Computed values

When HgTe in #154 is calculated with DFT (PBEsol), the cell volume per atom is 29.8 Å³/atom. As measured, HgTe (F-43m) has a volume of 34.01 Å³/atom (diffraction).

We ran r2SCAN+rVV10 on CdHgMgTe3 in #156 and found that its cell volume per atom is 34.4 Å³/atom.

We ran PET-OMat-S (machine-learned potential) on Ge2O8SiZr in #5 and found that its cell volume per atom is 17.9 Å³/atom.

When Si4TaTi in #38 is calculated with PET-OMat-S (machine-learned potential), the cell volume per atom is 14.7 Å³/atom.

We ran DFT (r2SCAN) on O2V in #139 ((100) in-plane biaxial strain of -0.5%) and found that its cell volume per atom is 23.4 Å³/atom. Measurements on unstrained O2V (P21/c) find a volume of 9.79 Å³/atom (diffraction).

We ran GFN1-xTB (tight binding) on Pb4Te3Se in Pm-3m (-1% uniaxial strain along [110]) and found that its cell volume per atom is 29.1 Å³/atom.

When TaTi in #65 is calculated with DFT (PBE), the cell volume per atom is 17.7 Å³/atom.

We ran DFT (PBEsol) on RbCl in Pm-3m (+3% biaxial strain in the (111) plane) and found that its cell volume per atom is 30.4 Å³/atom. Measurements on unstrained RbCl (Fm-3m) find a volume of 35.63 Å³/atom (diffraction).

We ran revTPSS on Nb3TaW4 in #65 and found that its cell volume per atom is 16.6 Å³/atom.

We ran GFN1-xTB (tight binding) on As2B5P3 in #160 (ε_[0001] = -1.5%, uniaxial) and found that its cell volume per atom is 12.3 Å³/atom.

We ran DFT (PBE) on CoSiTi in #62 and found that its cell volume per atom is 13.0 Å³/atom.

When TiMo3N4 in P-6m2 (+0.8% uniaxial strain along [11-20]) is calculated with MACE-MPA-0 (machine-learned potential), the cell volume per atom is 10.0 Å³/atom.

We ran DFT (PBE) on In4MgO8Zn in #216 ((001) in-plane biaxial strain of -2%) and found that its cell volume per atom is 13.0 Å³/atom.

We ran PET-MAD-S 1.6 (machine-learned potential) on HgZnSe2 in P3m1 (at 0.5 GPa) and found that its cell volume per atom is 25.9 Å³/atom.

We ran DFT (r2SCAN) on Li2NbO6V in #225 and found that its cell volume per atom is 11.1 Å³/atom.

When NbO9RbV3 in #31 is calculated with PBE+U, the cell volume per atom is 13.4 Å³/atom.

We ran DFT (PBEsol) on HfO4Zr in #115 ((001) in-plane biaxial strain of +0.75%) and found that its cell volume per atom is 11.1 Å³/atom.

When wurtzite AlN is calculated with PET-OMAD-S (machine-learned potential), the cell volume per atom is 10.5 Å³/atom. Experimentally, it has a volume of 10.43 Å³/atom (diffraction).

We ran DFT (PBEsol) on Bi2Fe2Rb in #139 (ferromagnetic) and found that its cell volume per atom is 24.4 Å³/atom.

When GaIn3Sb4 in Amm2 (+3.6% uniaxial strain along [010]) is calculated with SevenNet-l3i5 (machine-learned potential), the cell volume per atom is 35.4 Å³/atom.

When SSiZn3 in #156 is calculated with DFT (r2SCAN), the cell volume per atom is 18.8 Å³/atom.

When CdS4Zn3 in #156 ((0001) in-plane biaxial strain of +1.5%) is calculated with Stillinger-Weber (force field), the cell volume per atom is 21.3 Å³/atom.

When CoGeNiSi in #47 (at p = 3 GPa) is calculated with MACE-MPA-0 (machine-learned potential), the cell volume per atom is 11.5 Å³/atom.

We ran PBE+D4 on AgInSe in #47 (at p = 15 GPa) and found that its cell volume per atom is 22.1 Å³/atom.

We ran r2SCAN+SOC on Sb2Th in #129 and found that its cell volume per atom is 29.8 Å³/atom. As measured, it has a volume of 28.97 Å³/atom (diffraction).

When TiSiN2O in Cc is calculated with DFT (PBEsol), the cell volume per atom is 14.1 Å³/atom.

We ran PET-MAD-S 1.6 (machine-learned potential) on GeSi2 in #8 (ε_[100] = +1%, uniaxial) and found that its cell volume per atom is 21.1 Å³/atom.

We ran SevenNet-l3i5 (machine-learned potential) on HfSi4Ti2Zr in #6 and found that its cell volume per atom is 16.4 Å³/atom.

When willemite-II N4Si3 is calculated with DFT (PBE), the cell volume per atom is 9.8 Å³/atom. Measurements on N4Si3 (P63/m) find a volume of 10.42 Å³/atom (diffraction).

We ran DFT (PBE) on C4Si3Sn in #156 and found that its cell volume per atom is 11.9 Å³/atom.

We ran GFN1-xTB (tight binding) on In3GaN4 in R3m and found that its cell volume per atom is 16.1 Å³/atom.

We ran PET-OMat-S (machine-learned potential) on Ga2Y in #191 and found that its cell volume per atom is 21.1 Å³/atom. Experimentally, Ga2Y (P6/mmm) has a volume of 21.10 Å³/atom (diffraction).